How well do first-principles methods describe C10H7ClN2O2 (P21)?

### Volume
| source | value | notes |
|---|---|---|
| r²SCAN+rVV10 | 10.06 Å³/atom | calculated |
| measured | 10.80 Å³/atom | 296 K, diffraction |